{"formula": "orthorhombic Cs3SnF5", "sg": "Amm2", "xc": "r2SCAN meta-GGA", "crystal density [g/cm^3]": 4.36, "cohesive energy [eV atom⁻¹]": 3.80}
{"formula": "tetragonal Cs4KBr5", "sg": "P4/mmm", "xc": "r²SCAN+rVV10", "crystal density [g/cm^3]": 4.35, "energy above the convex hull of competing phases [meV/atom]": 16, "cohesive energy [eV atom⁻¹]": 3.17}
{"formula": "tetragonal CsCu4S3", "sg": "P4/mmm", "xc": "r2SCAN meta-GGA", "total magnetic moment per atom [Bohr magnetons per atom]": 0.0}
{"formula": "orthorhombic germanium telluride (GeTe)", "sg": "Pnma", "xc": "r²SCAN+rVV10", "G [GPa]": 14, "elastic modulus (E) [GPa]": 36, "observed": "GeTe (R3m): shear modulus = 20 GPa (resonant ultrasound spectroscopy at room temperature), Young's modulus = 50.9 GPa (resonant ultrasound spectroscopy at room temperature)"}
{"formula": "trigonal NiPtAl", "sg": "P-3m1", "xc": "r2SCAN meta-GGA", "calculated band gap [eV]": 0.0}
{"formula": "Zn3Al2S6", "sg": "R3", "xc": "r²SCANh", "heat of formation [eV atom⁻¹]": -1.1}
{"formula": "monoclinic MnH2BO3(OH)", "sg": "P2_1", "xc": "GGA-PBE", "largest local moment [Bohr magnetons]": 3.94, "J_s [T]": 0.00, "ferromagnetic stabilization energy relative to the lowest competing magnetic order [meV per magnetic atom]": -49}
{"formula": "cubic Li2MgPb", "sg": "Fm-3m", "xc": "r2SCAN meta-GGA", "crystal density [g/cm^3]": 5.26, "energy above the convex hull of competing phases [meV/atom]": 34, "cohesive energy [eV atom⁻¹]": 2.23, "total DOS at the Fermi energy [per eV per atom]": 0.22}